- MoNbN2 (P3m1, no. 156), applied [1-100]–[0001] shear of +1.5%: DFT (r2SCAN) mean distance to the nearest neighbour 2.170 Å, shortest distance from Nb to its first shell of neighbours 2.183 Å, longest distance from Nb to its first shell of neighbours 2.288 Å
- Pb2ZrHfO6 (Pmm2), +1% biaxial strain in the (001) plane: DFT (r2SCAN) energy relative to the unstrained cell 2.127 meV/atom, mean in-plane stress, positive in tension 2.569 GPa
- AlGa4As5 (I-4m2, no. 119): DFT (LDA) (remark: without LO-TO splitting) highest zone-center phonon 386 cm-1
- Al4AsSb3 (Amm2): DFT (r2SCAN) density 4.091 g/cm³, mean distance to the nearest neighbour 2.577 Å, lattice constant a 4.285 Å, lattice constant b 8.572 Å, lattice constant c 12.11 Å, mean distance from the Al site to its 4 nearest neighbours 2.625 Å
- In2ScN3 (P3m1, no. 156): hybrid DFT (HSE06) theoretical band gap 1.67 eV
- AlScN2 (P3m1, no. 156): DFT (r2SCAN) formation energy -1.66 eV/atom
- MgAl (Fd-3m): WC volume 19.1 Å³/atom
- Mg2SSe (P3m1, no. 156), under 4 GPa: r2SCAN+D3(BJ) theoretical band gap 3.92 eV
- TiZrS4 (P-4m2, no. 115), under 12 GPa: DFT (LDA) lattice constant a 4.126 Å, lattice constant c 5.924 Å, density 4.402 g/cm³, mean distance to the nearest neighbour 2.410 Å, shortest distance from Ti to its first shell of neighbours 2.371 Å, longest distance from Ti to its first shell of neighbours 2.371 Å
- Cu6Ni2Pt3Co (Pmm2, no. 25), (100)-plane biaxial strain: +1.2%: DFT (PBEsol) magnetic moment 0.15 μB/atom
- Ca3Ag3SbPAs (P-6), -0.5% biaxial strain in the (0001) plane: SevenNet-0 (machine-learned potential) volume 22.3 Å³/atom
- Na6Cl5I (Cmmm), +0.5% biaxial strain in the (001) plane: DFT (PBEsol) volume 24.2 Å³/atom
- manganese diboride (P6/mmm, no. 191), (11-20)-plane biaxial strain: -1.2%: MACE-MPA-0 (machine-learned potential) (remark: not the ground state) energy relative to the unstrained cell 3.148 meV/atom, mean in-plane stress, positive in tension -6.043 GPa
- CdZn3Te4 (Amm2), +1.6% uniaxial strain along [001]: HSE06@PBE theoretical smallest direct gap 1.578 eV
- Ag3Sb (Pm-3m, no. 221): DFT (LDA) volume 18.0 Å³/atom [expt.: Ag3Sb (Pmm2): volume 18.69 Å³/atom (diffraction)]
- FeLi2Te2 (P-4m2, no. 115), (001)-plane biaxial strain: -1%: DFT (PBE) (remark: not the ground state) magnetic moment 0.80 μB/atom
- BiCr2Ca5O10 (I4/mmm, no. 139): PBE+U lattice constant a 5.260 Å, lattice constant c 17.17 Å
- Zr2VN3 (P-6m2), on the lattice of Nb2VN3: DFT (PBE) mean distance to the nearest neighbour 2.151 Å, mean distance from the Zr site to its 6 nearest neighbours 2.240 Å
- Al5In2As7 (I-4m2, no. 119): DFT (PBEsol) volume 24.3 Å³/atom
- rock-salt mercury telluride (Fm-3m, no. 225): PBE+D3 formation energy -0.03 eV/atom [expt.: HgTe (F-43m): formation enthalpy -7.6 kcal/mol (298 K)]
- SnGeSi2O8 (P321), P321 order with 0% unlike pairs: PBEsol+D3 (remark: doubtful: it includes the strain energy of another functional's geometry) energy relative to the P3 order 9.397 meV/atom
- CdAg3 (P6_3/mmc, no. 194), +1.5% uniaxial deformation along [0001]: DFT (PBEsol) theoretical band gap 0.00 eV
- 10H-ZnS (P63mc): PBEsol0 theoretical smallest direct gap 3.788 eV [expt.: ZnS (sphalerite, F-43m): band gap 3.6 eV (at Γ)]
- Li2TeO3 (Cmm2): r2SCAN+D3(BJ) density 3.694 g/cm³, mean distance to the nearest neighbour 1.896 Å, lattice constant a 4.105 Å, lattice constant b 10.09 Å, lattice constant c 4.112 Å, mean distance from the Li site to its first shell of neighbours 1.889 Å